Simulation summary

At the PBE level, MoCrC2 (P4/mmm) shows a volume of 10 Å³/atom.
At the PBE level, NbTaC2 (P4/mmm) shows a volume of 11 Å³/atom.
According to r²SCAN, Mg2CdZnO4 (P3m1) (P3m1 order with 40% unlike pairs) has a volume of 13 Å³/atom.
According to r²SCAN, B2AsSb (P-4m2) (-2% (001) biaxial strain) has a volume of 15 Å³/atom.
At the CHGNet 0.3.0 (machine-learned potential) level, Mg4TiSnO8 (F-43m) shows a volume of 11 Å³/atom.
At the PET-MAD-S 1.6 (machine-learned potential) level, GaAl3P4 (Cm) (+2.4% uniaxial deformation along [010]) shows a volume of 21 Å³/atom.
At the MACE-MPA-0 (machine-learned potential) level, Nb2WHfO8 (Pmmm) (remark: doubtful: it relaxed to a cell whose proportions differ from the given one's by over 8%) shows a volume of 13 Å³/atom.
At the LDA level, HfSn2GeO8 (Cmm2) shows a volume of 11 Å³/atom.
At the PET-OMat-S (machine-learned potential) level, SiSn (P6_3mc) shows a volume of 28 Å³/atom.
According to LDA, Al3AuHf2 (R-3m) has a volume of 17 Å³/atom.
According to PBE, MoTiN2 (P-3m1) has a volume of 10 Å³/atom.
At the MACE-MPA-0 (machine-learned potential) level, GaAl (P4/mmm) shows a volume of 17 Å³/atom.
At the PBE level, ZrCdAu6Se6 (R3) (pressure: 6 GPa) shows a volume of 21 Å³/atom.
At the RPBE level, Al3In (I4/mmm) (+1% biaxial strain in the (001) plane) (remark: doubtful: the k-mesh, or the interpolation on it, may be too coarse) shows a volume of 20 Å³/atom.
According to PBE, WP (I4_1md) has a volume of 15 Å³/atom. Experimentally, WP (Pnma) has a volume of 14.39 Å³/atom (diffraction).
At the PBE level, Ta3Nb3Sb2 (Pmm2) shows a volume of 19 Å³/atom.
At the MACE-MPA-0 (machine-learned potential) level, InNi2ZrCd (Cmmm) (+0.5% uniaxial deformation along [001]) (remark: doubtful: it relaxed to a cell whose proportions differ from the given one's by over 8%) shows a volume of 17 Å³/atom.
According to PET-OMAD-S+D3(BJ) (machine-learned potential), Ag3AuI4 (P3m1) (-1% biaxial strain in the (0001) plane) has a volume of 28 Å³/atom.
At the MACE-MPA-0 (machine-learned potential) level, Pt2Co3Mn3 (P4mm) (-2% (001) biaxial strain) (remark: not the ground state) shows a volume of 13 Å³/atom.
At the PBEsol level, tetragonal perovskite ZrSrO3 shows a volume of 14 Å³/atom. As measured, ZrSrO3 (Pnma) has a volume of 13.79 Å³/atom (diffraction).
At the MACE-MPA-0 (machine-learned potential) level, Heusler SnCuRh2 shows a volume of 15 Å³/atom. Experiment gives SnCuRh2 (Fm-3m) a volume of 14.51 Å³/atom (diffraction).
At the PBEsol level, NbYO4 (P-4m2) shows a volume of 11 Å³/atom. As measured, NbYO4 (C2/c) has a volume of 12.22 Å³/atom (diffraction).
According to PBEsol, Al3As2Sb (I-4m2) has a volume of 25 Å³/atom.
At the PET-MAD-S 1.6 (machine-learned potential) level, Cr3B4 (Immm) shows a volume of 8 Å³/atom. Experiment gives it a volume of 8.20 Å³/atom (diffraction).
According to PBEsol, Au2Hf (I4/mmm) has a volume of 18 Å³/atom.
At the vdW-DF-cx level, AlScN2 (R-3m) (+1% (11-20) biaxial strain) shows a volume of 10 Å³/atom.
According to PBE+D3(BJ), Li5PH2 (P4/mmm) has a volume of 13 Å³/atom.
At the PBE level, Al5InSb6 (P31m) (+1.2% (10-10) biaxial strain) shows a volume of 32 Å³/atom.
At the MEAM (force field) level, Co5Ni4Mn (P3m1) (+3% uniaxial deformation along [1-100]) shows a volume of 11 Å³/atom.
According to PBE, NiCoLuO4 (R3m) has a volume of 12 Å³/atom.
At the PET-OMat-S (machine-learned potential) level, Al3Ga2InP6 (Pm) (+1.5% (010) biaxial strain) shows a volume of 22 Å³/atom.
At the LAK level, rocksalt AlAs (+1.5% (001) biaxial strain) shows a volume of 19 Å³/atom. Experimentally, unstrained AlAs (F-43m) has a volume of 22.67 Å³/atom (diffraction).